Computed values

## Cs3Te2Se2 in P-1, (110) slab, 13.1 Å film
vdW-DF3-opt1 results
remark: doubtful: it includes the strain energy of another functional's geometry
surface energy: 0.2 J/m2

## Zr6PtSb2 (zirconium platinum antimonide) in P31m, In_Sb defect, 1 in 12
LDA results
density of states within about 0.4 eV of the Fermi level: 0.824 states/eV per atom

## Hf3RhAu2Al3 in P-62m
PBEsol results
lowest optical phonon at the zone centre (negative if imaginary): 94.57 cm⁻¹

## CaTi2O4-type MgAl2O4
SevenNet-0+D3(BJ) (machine-learned potential) results
volume: 9 Å³/atom
measured: MgAl2O4 (Fd-3m): volume = 9.45 Å³/atom (diffraction)